Calculated properties

With GFN1-xTB (tight binding), we obtain for AlP in P63/mmc (remark: doubtful: it relaxed to a cell whose proportions differ from the given one's by over 8%; without LO-TO splitting) a highest phonon wavenumber at q = 0 (without LO–TO splitting) of 461 cm⁻¹.
With GGA-PBEsol, we obtain for a sheet of SnO (+2% biaxial strain in its plane) (remark: without LO-TO splitting) a highest phonon wavenumber at q = 0 (without LO–TO splitting) of 502 cm⁻¹.
Calculations on alpha-AlF4Rb in P4/mbm with GGA-PBE (remark: without LO-TO splitting) yield a highest phonon wavenumber at q = 0 (without LO–TO splitting) of 643 cm⁻¹.
Calculations on KLaSn2Se6 in P4/mmm with PET-OMAD-S (machine-learned potential) (remark: without LO-TO splitting) yield a highest phonon wavenumber at q = 0 (without LO–TO splitting) of 182 cm⁻¹.
Calculations on ordered Ta0.5Nb0.5N in Imm2 with r²SCAN (remark: without LO-TO splitting) yield a highest phonon wavenumber at q = 0 (without LO–TO splitting) of 596 cm⁻¹.
With MACE-MPA-0 (machine-learned potential), we obtain for AuC2FeO6 in R-3 (remark: not the ground state; doubtful: it relaxed to a cell whose proportions differ from the given one's by over 8%; without LO-TO splitting) a highest phonon wavenumber at q = 0 (without LO–TO splitting) of 1282 cm⁻¹.
Experimentally, CSi (3C (zinc blende), F-43m) has a highest zone-centre phonon of 797.5 cm⁻¹ (292 K, FTIR reflectance). With GFN1-xTB (tight binding), we obtain for 4H-CSi (remark: without LO-TO splitting) a highest phonon wavenumber at q = 0 (without LO–TO splitting) of 759 cm⁻¹.
With LDA, we obtain for D019 Al3Y in P63/mmc (-3.6% biaxial strain in the (0001) plane, other dimensions held) (remark: without LO-TO splitting) a highest phonon wavenumber at q = 0 (without LO–TO splitting) of 353 cm⁻¹.
Calculations on SnSiC2 in P-4m2 with GGA-PBE (remark: without LO-TO splitting) yield a highest phonon wavenumber at q = 0 (without LO–TO splitting) of 680 cm⁻¹.
With PET-OMat-S (machine-learned potential), we obtain for ClKO4 in F-43m (remark: without LO-TO splitting) a highest phonon wavenumber at q = 0 (without LO–TO splitting) of 1016 cm⁻¹.
With PBE+D3(BJ), we obtain for BiMg3Sb in P3m1 (remark: without LO-TO splitting) a highest phonon wavenumber at q = 0 (without LO–TO splitting) of 248 cm⁻¹.
In the lab, Si0.5Ge0.5 (diamond-type random alloy, Fd-3m) shows a highest zone-centre phonon of 490 cm⁻¹ (film, 300 K, Raman scattering). Calculations on zinc-blende SiGe in F-43m (-1.5% biaxial strain in the (001) plane) with GGA-PBE (remark: without LO-TO splitting) yield a highest phonon wavenumber at q = 0 (without LO–TO splitting) of 408 cm⁻¹.
Calculations on GeSi3Ti2Zr2 in Pm with MACE-MPA-0 (machine-learned potential) (remark: without LO-TO splitting) yield a highest phonon wavenumber at q = 0 (without LO–TO splitting) of 368 cm⁻¹.
Calculations on CdHg2SeTe2 in Imm2 with PET-OMat-S (machine-learned potential) (remark: without LO-TO splitting) yield a highest phonon wavenumber at q = 0 (without LO–TO splitting) of 152 cm⁻¹.
With LDA, we obtain for IrMo2 in Fm-3m (on the lattice of Mo2Co) (remark: without LO-TO splitting) a highest phonon wavenumber at q = 0 (without LO–TO splitting) of 287 cm⁻¹.
With GGA-PBE, we obtain for B2 W0.5Mo0.5 in Pm-3m (+1.5% biaxial strain in the (001) plane) (remark: without LO-TO splitting) a highest phonon wavenumber at q = 0 (without LO–TO splitting) of 176 cm⁻¹.
With r²SCAN, we obtain for Al3Cu in P4/mmm (remark: without LO-TO splitting) a highest phonon wavenumber at q = 0 (without LO–TO splitting) of 304 cm⁻¹.
Experiment gives LaNbO4 (C2/c) a highest zone-centre phonon of 803 cm⁻¹ (at room temperature, by Raman spectroscopy, on a polycrystal). With GGA-PBE, we obtain for LaNbO4 in I41/a (+1.5% biaxial strain in the (001) plane, other dimensions held) (remark: without LO-TO splitting) a highest phonon wavenumber at q = 0 (without LO–TO splitting) of 772 cm⁻¹.
With PET-OMat-S (machine-learned potential), we obtain for Mo2NbO8Ti in C2/m (remark: not the ground state; without LO-TO splitting) a highest phonon wavenumber at q = 0 (without LO–TO splitting) of 744 cm⁻¹.
With Stillinger-Weber (force field), we obtain for a sheet of WMoTe4 (-2% biaxial strain in its plane) (remark: without LO-TO splitting) a highest phonon wavenumber at q = 0 (without LO–TO splitting) of 315 cm⁻¹.
With optB88-vdW, we obtain for hcp Ag (+1.2% biaxial strain in the (10-10) plane) (remark: without LO-TO splitting) a highest phonon wavenumber at q = 0 (without LO–TO splitting) of 175 cm⁻¹.
Calculations on MgCdSe2 in R3m (on the lattice of MgZnSe2) with GGA-PBEsol (remark: without LO-TO splitting) yield a highest phonon wavenumber at q = 0 (without LO–TO splitting) of 328 cm⁻¹.
With PET-OMat-S (machine-learned potential), we obtain for SiTa2Zn in Pmmm (remark: without LO-TO splitting) a highest phonon wavenumber at q = 0 (without LO–TO splitting) of 307 cm⁻¹.
Calculations on SSe2TeZn4 in Pmm2 with Stillinger-Weber (force field) (remark: without LO-TO splitting) yield a highest phonon wavenumber at q = 0 (without LO–TO splitting) of 428 cm⁻¹.